First-principles data

crystal; symmetry; system; lab value; method; remark; calculated width of the largest electronic gap close to EF [eV]; calculated HOMO-LUMO gap [eV]
RhNaK2H6; P-3m1; -; -; GW (G0W0 from r2SCAN); -; 4.836; 4.836
Cu2HgSnTe4; I-42m; -; -; PBE0; -; 1.047; 1.047
ordered PbS0.25Se0.75; P-1; Te-for-S substitution, substituted fraction x = 1/4; -; HSE; -; 0.819; 0.819
BaSeS; Cmcm; neutral Ba vacancy, 30 atoms/cell; -; rev-vdW-DF2; -; 0.886; 0.000
alpha-PbO2-type tin dioxide; Pbcn; Au-for-Sn substitution, dopant: Au, 25%; SnO2 (Pbcn): band gap = 3.74 eV (film, optical transmission); mBJ; -; 0.752; 0.752
HfCu2Tl2Se4; C2/m; neutral Se vacancy (4-fold site), 27 atoms/cell; -; r²SCAN; -; 0.859; 0.859
Al3B2P4As; Cm; In-for-Al substitution (next to 1 As and 3 P), substituted fraction x = 1/21; -; HSE; doubtful: the cell isn't fully relaxed; 1.216; 1.216
Sb2SeTe2; P21/m; neutral Se vacancy, 40 atoms/cell; undoped Sb2SeTe2 (alloy, R-3m): band gap = 0.38 eV (4.2 K, infrared transmission); B1WC; -; 0.732; 0.732